Simulation summary

CaGe2Ir2 (space group I4/mmm), (105)-oriented surface; r2SCAN; E_surf: 1.25 J m⁻²
Ni2RhSc8 (space group C2/m); isotropic Eliashberg theory in r²SCAN; r2SCAN-based critical temperature within the isotropic Migdal–Eliashberg formalism: 0.2 K
CHf2N (space group R-3m); r²SCAN, from the optical spectrum; intraband plasma frequency: 6.95 eV
hexagonal Dy(OH)3 (space group P63/m); r²SCANh; formation enthalpy: -2.14 eV per atom
Cu3TaTe4 (space group P-43m); DD-RSH-CAM with spin-orbit coupling; calculated lowest direct band-to-band transition energy minus band gap in DD-RSH-CAM: 0.64 eV
ordered Sr0.5Ca0.5O2 (space group C2); r²SCANh; ε(0): 8.1
AsBeGeP (space group Cc); r2SCAN; BTE-calculated LTC along the a axis at 300 K using r2SCAN: 47.15 W m-1 K-1; lattice thermal conductivity along the b axis at 300 K (BTE, r2SCAN): 46.98 W m-1 K-1; κph ∥ c (300 K, BTE, r2SCAN): 50.59 W m-1 K-1; phonon mean free path at 50% cumulative lattice thermal conductivity at 300 K (BTE, r2SCAN): 425.4 nm; isotope-pure κph at T = 300 K, averaged over directions (BTE, r2SCAN): 52.14 W m-1 K-1; proportion of heat-carrying phonon scattering due to four-phonon interactions in an r2SCAN BTE calculation at 300 K: 5.1 %
ordered ZnTe0.2Se0.8 (space group I-4m2); AMSET without the carriers' screening of phonons (r²SCAN's bands fitted to HSE06's, with spin-orbit coupling); AMSET hole drift mobility at T = 900 K: 7 cm²/Vs; peak thermoelectric power factor (PF) for holes calculated with AMSET at 900 K: 16.0 μW/(cm K²); AMSET-predicted Seebeck coefficient α at nh = 10¹⁹ cm⁻³ and T = 900 K: 468 μV/K; figure of merit zT at 900 K and optimal hole doping, using an assumed value of κl: 0.70; AMSET hole mobility along the second-best axis at 900 K: 11 cm²/Vs; inverse hole lifetime due to polar phonons in the impurity-free crystal at 900 K: 242.3 per ps
AlFe3Nb2 (space group P6_3/mmc), (11-20)-oriented surface; r2SCAN; E_surf: 2.49 J m⁻²
AgInMgSe3 (space group Cm); Boltzmann equation in r²SCAN+rVV10; coherence fraction κC/(κP + κC) at 300 K from r2SCAN BTE calculations: 7.27 %; ratio of maximum to minimum directional lattice thermal conductivity at 300 K from the Boltzmann transport equation with the r2SCAN functional: 1.58; lattice thermal conductivity along the least conductive direction at 300 K (BTE, r2SCAN): 0.95 W m-1 K-1; mean relative spectral width of the phonon modes at 300 K from Boltzmann transport theory at the r²SCAN level: 4.69 %; average κL at 300 K (BTE, r2SCAN): 1.17 W m-1 K-1; orientationally averaged lattice contribution to the thermal conductivity for a crystallite size of 20 nm at 300 K (vdW-corrected r2SCAN): 0.639 W m-1 K-1
La3RhSe2 (space group Immm), spin-orbit: if heavy; linear response in r²SCAN; electron-phonon coupling constant λ: 0.53
S4Sc2Zn (space group Fd-3m); Slack's formula on r²SCAN's elastic constants; Slack-model lattice thermal conductivity κL at 300 K: 4.1 W m-1 K-1
gamma-Fe2O6W; r²SCAN+U; volume: 10.6 Å³/atom [experiment: volume 10.59 Å³/atom (diffraction)]
ordered Mg0.4Cd0.6Te0.2S0.8 (space group I-4m2); G0W0@r²SCAN (with r²SCAN's spin-orbit coupling added); smallest direct bandgap in single-shot GW (G₀W₀) with spin–orbit effects: 2.14 eV; calculated minimum direct gap minus fundamental gap from G0W0 with spin-orbit coupling: 0.00 eV
PrPd2O4 (space group I41/a); r2SCAN (remark: 4f moments left out; the magnetic order is undecided); net spin moment: 0.04 μ_B/atom
Y3MnNi8 (space group R3m); phonons alone in PBEsol, with the spins held in order, at 300 K; electron mean free path due to electron-phonon scattering at 300 K: 6.7 nm; phonon-limited electrical resistivity at 300 K: 33.99 μΩ·cm
BPdRh (space group Fdd2), (311)-oriented surface; r2SCAN; E_surf: 2.02 J m⁻²
BiBO3 (bismuth orthoborate) (space group P2_1/c); r2SCAN; net spin moment: 0.00 μ_B/atom
Ca2Pd3Sb4 (space group I4/mmm); r²SCAN, with independent particles; k_film(365 nm): 2.01; refractive index n of the film at 365 nm: 2.32
ordered Mg0.875Cd0.0625Zn0.0625O (space group P4/mmm), (110)-oriented surface; r2SCAN; E_surf: 2.02 J m⁻²
OZnZr6 (space group P-1), (201)-oriented surface; r2SCAN (remark: perhaps lowered by a distortion); E_surf: 1.68 J m⁻²
CdEr2Ni2 (space group P4/mbm); r2SCAN; formation enthalpy: -0.45 eV per atom
HfN2Ta (space group Pbcm); r2SCAN; bulk modulus K: 312 GPa
cassiterite (tin dioxide); r²SCAN+rVV10; BTE-calculated LTC along the a axis at 300 K using r2SCAN: 39.89 W m-1 K-1; lattice thermal conductivity along the b axis at 300 K (BTE, r2SCAN): 39.89 W m-1 K-1; κph ∥ c (300 K, BTE, r2SCAN): 59.90 W m-1 K-1; phonon mean free path at 50% cumulative lattice thermal conductivity at 300 K (BTE, r2SCAN): 78.2 nm; isotope-pure κph at T = 300 K, averaged over directions (BTE, r2SCAN): 49.24 W m-1 K-1; proportion of heat-carrying phonon scattering due to four-phonon interactions in an r2SCAN BTE calculation at 300 K: 4.1 % [experiment: thermal conductivity 55 W/(m K) (rutile, in the basal plane), thermal conductivity 51.4 W/(m K) (tetragonal, single crystal, along c, 298 K, laser flash)]